DFT results

Crystal; Symmetry; System; Functional; Remark; Result; experiment
Al2InSc3N6; No. 8; biaxially strained by +1.5% in the (001) plane, cell otherwise fixed; DFT (PBEsol); without LO-TO splitting; top optical phonon 677 cm⁻¹; -
SnSe; -; freestanding sheet, under an in-plane biaxial strain of +3%; DFT (r2SCAN); doubtful: it relaxed to a cell whose proportions differ from the given one's by over 8%; ionization potential 5.0 eV; -
hcp Ni; -; -; DFT (PBE); -; volume 11 Å³ per atom; Ni (Fm-3m): volume 10.94 Å³/atom (293 K, diffraction)
Ti3NbC4; No. 47; -; r²SCAN+rVV10; doubtful: the k-mesh, or the interpolation on it, may be too coarse; density of states within about 0.2 eV of the Fermi level 0.219 states/eV per atom; -
Ni4CeGe; No. 65; -; DFT (PBE); -; "density 8.613 g/cm³; mean distance to the nearest neighbour 2.509 Å; lattice constant a 5.058 Å; lattice constant b 8.354 Å; lattice constant c 4.083 Å; mean distance from the Ge site to its 8 nearest neighbours 2.462 Å"; -
FeLiSe2O8; No. 12; -; PBE+U; -; largest spin moment on one atom 4.330 μB; -
GeSb2SeTe3; Cm; -2% biaxial strain in the (010) plane; rev-vdW-DF2; -; "longest distance from Te to its first shell of neighbours 3.222 Å; strain normal to the (010) plane 1.215 %"; -
BiSbSTe2; No. 160; -; DFT (LDA); -; bulk modulus 40 GPa; -
Ga5NSb4; No. 82; -; DFT (PBEsol); -; "density 5.907 g/cm³; mean distance to the nearest neighbour 2.307 Å; lattice constant a 9.081 Å; lattice constant c 5.794 Å; mean distance from the N site to its 4 nearest neighbours 1.995 Å"; -
Al5Cu; No. 167; -; MACE-MPA-0 (machine-learned potential); -; energy of formation 0.0 eV per atom; -
LiInO2; R-3m; -0.75% uniaxial strain along [0001]; PBE+D3(BJ); without LO-TO splitting; top optical phonon 480 cm⁻¹; -
cubic perovskite ZrBaO3; -; -0.75% (001) biaxial strain; HSE06@PBE; -; calculated band gap 5.0 eV; unstrained ZrBaO3 (cubic perovskite, Pm-3m): band gap 5.3 eV
PbSi4C5; R3m; -; PET-OMat-S (machine-learned potential); -; lowest optical phonon at the zone centre (negative if imaginary) 72.49 cm⁻¹; -
MgCdSSe; No. 156; +0.75% (0001) biaxial strain; revTPSS; -; "energy relative to the unstrained cell 0.691 meV/atom; mean in-plane stress, positive in tension 0.607 GPa"; -
PX-phase TiPbO3; -; [110] axis strained by +2%, remaining dimensions unchanged; optB88-vdW; doubtful; hole mass (harmonic mean over directions) 1.405 m_e; -
LaB2; P6/mmm; +3% biaxial strain in the (11-20) plane; DFT (PBEsol); -; "density of states within about 0.2 eV of the Fermi level 0.534 states/eV per atom; mean Fermi velocity 5.644 10⁵ m/s; mean in-plane stress, positive in tension 4.146 GPa"; -
BeCdSSe; No. 156; -; DFT (PBE); -; hole mass (harmonic mean over directions) 0.374 m_e; -
rorisite (CaFCl); P4/nmm; at 10 GPa; HSE06@PBE; -; calculated band gap 7.0 eV; -
Ti3ZrHf2H6; No. 6; under uniaxial strain of -1.2% in the [001] direction; DFT (PBE); -; calculated band gap 0.0 eV; -
NbAs; I41md; -2.4% biaxial strain in the (001) plane; DFT (PBEsol); -; strain normal to the (001) plane 2.923 %; -
RuSbBr6; No. 162; in the RuIrBr6 lattice; DFT (LDA); doubtful: the smearing may have much effect on the result; net moment 0.0 μB per atom; -
MoWO4; No. 164; -; DFT (LDA); doubtful: it includes the strain energy of another functional's geometry; energy of formation -2.3 eV per atom; -
Pd3Mn; No. 221; -; DFT (LDA); -; volume 14 Å³ per atom; Pd3Mn (I4/mmm): volume 14.83 Å³/atom (diffraction)
Al6FeMo; No. 12; +2.4% (100) biaxial strain; DFT (LDA); -; volume 14 Å³ per atom; -